When rhombohedral InAlSc8N10 (R-3m) is calculated with HSE06 hybrid DFT, the calculated band gap is 1.18 eV. Measurements on Li2CdGeS4 (Pmn21) find a band gap of 3.15 eV. When Li2CdGeS4 (Pmn21) is calculated with r2SCAN meta-GGA, the calculated band gap is 2.84 eV. When monoclinic Bi4AsTe4I (C2/m) (+3% biaxial strain in the (100) plane, other dimensions held) is calculated with PBE+D3(BJ), the calculated band gap is 0.00 eV. In the lab, AlGa2N3 (alloy, P63mc) shows a band gap of 4.09 eV (film, photoluminescence peak). We ran GGA-PBE on trigonal AlGa2N3 (P3m1) (+6.75% shear strain between [1-100] and [0001]) and found that its calculated band gap is 1.97 eV. As measured, unstrained Ta2O5 (Amm2) has a band gap of 4.0 eV (powder, diffuse reflectance). When Ta2O5 (Cmmm) (+1.5% uniaxial strain along [010]) is calculated with PBE0@PBE, the calculated band gap is 4.70 eV. We ran GW (G0W0@PBE) on orthorhombic Al4GaInP6 (C222) (+1.5% uniaxial strain along [010]) and found that its calculated band gap is 2.15 eV. We ran HSE06@PBE on monoclinic ordered Ta1.5Nb0.5O5 (Pm) (+4.5% shear strain between [100] and [010]) and found that its calculated band gap is 4.00 eV. In experiments on unstrained ZrO2 (tetragonal, P42/nmc), the band gap is 5.8 eV. When tetragonal ZrO2 (-2.25% uniaxial strain along [110]) is calculated with SCAN, the calculated band gap is 4.67 eV. When rhombohedral ordered In0.5Al1.5O3 (R-3) (R-3 order with 12% unlike pairs) is calculated with HSE06@PBE, the calculated band gap is 5.04 eV. Measurements on unstrained GaInO3 (β-Ga2O3 type, C2/m) find a band gap of 3.3 eV (approximate). We ran HSE06@PBE on rhombohedral GaInO3 (R3c) (-1.5% biaxial strain in the (0001) plane) and found that its calculated band gap is 3.45 eV. When orthorhombic SnZnN2 (Ima2) (on the lattice of ZnGeN2) is calculated with revPBE+D3(BJ), the calculated band gap is 0.00 eV. When rhombohedral ordered Sc0.5Ga0.5N (R-3m) is calculated with GGA-PBE, the calculated band gap is 1.48 eV. In experiments on Ta3Si (Pm-3n), the band gap is 0 eV (A15, a metal, no gap). We ran r2SCAN meta-GGA on Cr3Si-type Ta3Si and found that its calculated band gap is 0.00 eV. In the lab, SnCaO3 (orthorhombic perovskite) shows a band gap of 4.4 eV. When tetragonal SnCaO3 (P4mm) is calculated with GW (G0W0@PBE), the calculated band gap is 3.55 eV. Experimentally, LiBr (NaCl structure, Fm-3m) at ambient pressure has a band gap of 7.6 eV. We ran GW (G0W0@PBE) on rock-salt LiBr (Fm-3m) (at 1.5 GPa) and found that its calculated band gap is 7.37 eV. When a sheet of Sn3GeS8 is calculated with r2SCAN meta-GGA, the calculated band gap is 1.53 eV. When orthorhombic SnZrPb2O6 (Pmm2) is calculated with GGA-PBE, the calculated band gap is 2.38 eV. When Ru4GeSi3 (R3) (+2.4% uniaxial strain along [0001], other dimensions held) is calculated with revTPSS, the calculated band gap is 0.18 eV. When Li3BiS3 (R3c) (on the lattice of Li3BiSe3) is calculated with PBE0, the calculated band gap is 4.04 eV. In the lab, unstrained TiSe2 (1T, normal state (1x1x1), P-3m1) shows a band gap of 0.08 eV (300 K, ARPES). We ran PBE+D3(BJ) on 1T-TiSe2 (P-3m1) (+1.5% biaxial strain in the (0001) plane, other dimensions held) and found that its calculated band gap is 0.00 eV. We ran PBE+D3 on Ga3PAs2 (Imm2) (+3.38% shear strain between [010] and [100]) and found that its calculated band gap is 0.61 eV. We ran GGA-PBEsol on rhombohedral ScGe3B3 (R3m) and found that its calculated band gap is 0.00 eV. When orthorhombic Rb2S (Pnma) is calculated with DFT-LDA, the calculated band gap is 1.85 eV. Experiment gives unstrained TiO2 (rutile, P42/mnm) a band gap of 3.0 eV (direct). When rutile TiO2 (P42/mnm) (+1.2% biaxial strain in the (100) plane) is calculated with r2SCAN0, the calculated band gap is 4.38 eV.